Calculated properties

SevenNet-0 (machine-learned potential) predicts that hexagonal AlC$_{2}$GaZr$_{4}$ (P-6m2, #187) has a K$_{0}$ of 120 GPa.
PBE gives Cs3TiF7 (P4/mbm) (+1.2% biaxial strain in the (001) plane) a unit-cell edge length a of 8.768 Å, a c-axis length of 6.296 Å, a mass density of 3.977 g/cm3, an average nearest-neighbor distance ⟨d$_{NN}$⟩ of 2.329 Å, a shortest Ti–neighbor distance in the first coordination shell of 1.891 Å and a longest Ti bond length in the first coordination shell of 1.893 Å. Experiment gives unstrained Cs3TiF7 (K3SiF7 type, P4/mbm) a = 8.473, c = 6.313 Å.
MEAM (force field) gives B2 MnNi (Pm-3m, #221) (+2% biaxial strain in the (001) plane, other dimensions held) (remark: without LO-TO splitting) a highest optical phonon frequency at Γ of 294 cm^-1.
r2SCAN gives AlIn3O6 (R3) (remark: doubtful: it includes the strain energy of another functional's geometry) a heat of formation of -2.2 eV/atom.
GFN1-xTB (tight binding) predicts that WS3 (P4/ncc) (at 3 GPa) has an average volume per atom of 21 Å3/atom.
PBEsol predicts that Ca3NSb (Pm-3m) (on the lattice of Ca3NBi) has an average nearest-neighbor distance ⟨d$_{NN}$⟩ of 2.626 Å and an average Sb-site bond length (12 nearest neighbors) of 3.429 Å.
LDA predicts that cubic AlP (F-43m, #216) (on the lattice of AlAs) has a Hill-averaged Poisson ratio of 0.177, a longitudinal acoustic velocity (polycrystalline average) of 7.306 km s⁻¹, a polycrystalline transverse sound velocity of 4.578 km s⁻¹ and an elastic-constant Debye temperature T$_{D}$ of 532.6 K. In the lab, unstrained AlP (F-43m) shows a Debye temperature of 687 K (300 K).
rev-vdW-DF2 gives trigonal AgAlSb$_{2}$Te$_{5}$ (P3m1, #156) a mean density of states in a window of roughly ±0.2 eV centred on E$_{F}$ of 0.199 states/eV per atom.
GW (G₀W₀@PBE) predicts that smithsonite (CO$_{3}$Zn) (+1.5% biaxial strain in the (0001) plane) has a computed E$_{g}$^dir of 7.048 eV.
AM05 gives monoclinic GeHfSi$_{7}$Ti$_{7}$ (Pm, #6) a mean density of states in a window of roughly ±0.4 eV centred on E$_{F}$ of 0.408 states/eV per atom.
r²SCAN+rVV10 predicts that hexagonal CCrNRu (P6$_{3}$mc, #186) has an average volume per atom of 9 Å3/atom.
SCAN predicts that cubic LaO$_{3}$V (Pm-3m, #221) (at 2 GPa) has a net magnetization of 0.4 Bohr magnetons per atom.
HSE06 gives a two-dimensional structure of Cl$_{6}$FeRu (remark: doubtful) a maximum atom-resolved spin moment of 4.076 μB.
HSE06 gives Bi1 Cl2 Pr1 Se2 (#99) a maximum atom-resolved spin moment of 1.908 μB.
PBE+U gives rhombohedral CrNiO$_{3}$ (R-3, #148) a unit-cell edge length a of 5.028 Å and a c-axis length of 13.68 Å.
LDA gives InGaAl2N4 (Pm) (remark: doubtful: it includes the strain energy of another functional's geometry) a heat of formation of -1.2 eV/atom.
r2SCAN gives chalcopyrite ZnGeAs2 (I-42d) an average volume per atom of 23 Å3/atom. As measured, it has a volume of 22.40 Å³/atom (diffraction).
PBE predicts that rhombohedral Al$_{2}$PSb (R3m, #160) (+1% biaxial strain in the (0001) plane) has a computed E$_{g}$^dir of 0.336 eV.
AM05 predicts that hexagonal AlSc$_{2}$ (P6$_{3}$/mmc, #194) (on the lattice of Sc2In) has a mean density of states in a window of roughly ±0.2 eV centred on E$_{F}$ of 1.250 states/eV per atom.
PET-OMat-S (machine-learned potential) predicts that tetragonal CaCu$_{2}$Ge$_{2}$ (I4/mmm, #139) has a heat of formation of -0.4 eV/atom.
LDA gives tetragonal Cr$_{2}$O$_{6}$RbY (P4/mmm, #123) (-3.6% uniaxial strain along [100]) a net magnetization of 0.4 Bohr magnetons per atom.
HSE06 gives monoclinic Al$_{4}$GaN$_{6}$Y (Cm, #8) (on the lattice of ScGaAl4N6) a computed band gap E$_{g}$ of 4.3 eV.
MACE-MPA-0 (machine-learned potential) gives tetragonal FeNbO$_{6}$Sn$_{2}$ (P4/mmm, #123) an average volume per atom of 13 Å3/atom.
PBE predicts that galena (PbS) has a Hill-averaged Poisson ratio of 0.251, a longitudinal acoustic velocity (polycrystalline average) of 3.619 km s⁻¹, a polycrystalline transverse sound velocity of 2.086 km s⁻¹ and an elastic-constant Debye temperature T$_{D}$ of 228.7 K. Experimentally, it has a Poisson's ratio of 0.28 (galena, isotropic mean value for mineral), a longitudinal speed of sound of 3.75 km/s (298 K), a transverse speed of sound of 1900 m/s (300 K, ultrasonic pulse-echo) and a Debye temperature of 225 K (NaCl type, calorimetric).
LDA gives orthorhombic S$_{8}$Ta$_{3}$W (Imm2, #44) (-2.4% biaxial strain in the (010) plane) an average volume per atom of 17 Å3/atom.
AM05 gives hexagonal NPt$_{3}$ (P6$_{3}$22, #182) a heat of formation of 0.7 eV/atom.
LDA predicts that monoclinic O$_{4}$SiSn (P2, #3) has a computed E$_{g}$^dir of 2.057 eV.
PET-OMAD-S (machine-learned potential) gives Li2TaO2 (P-3m1) (+3% shear strain between [010] and [100]) an energy difference ΔE with respect to the unstrained lattice of 0.888 meV per atom and a τ of 1.077 GPa.
PBEsol predicts that rhombohedral BaGa$_{2}$O$_{6}$Sn (R32, #155) has a computed band gap E$_{g}$ of 0.0 eV.
AM05 predicts that YScAlN3 (P3m1) has a computed E$_{g}$^dir of 1.395 eV.
PBE gives tetragonal Co$_{2}$GaSn (P4/mmm, #123) (at 3 GPa) a volume change of -1.998 %.
vdW-DF-cx predicts that Co2Ni (Cm) (+1% uniaxial strain along [001]) has a net magnetization of 1.3 Bohr magnetons per atom.